Simulation summary

r2SCAN meta-GGA run on Ba2HfReO6 [P4/mmm] finished: volume = 14.0 Å³/atom
DFT (PBE) run on CaAl2Ge2 [P-3m1] finished: volume = 21.9 Å³/atom [observed: volume 21.68 Å³/atom (293 K, diffraction)]
HSE06 hybrid DFT run on wurtzite CoO [P63mc] finished: volume = 11.9 Å³/atom [observed: CoO (Fm-3m): volume 9.65 Å³/atom (diffraction)]
r2SCAN meta-GGA run on BaAu5 [P6/mmm] finished: volume = 22.2 Å³/atom [observed: volume 21.23 Å³/atom (diffraction)]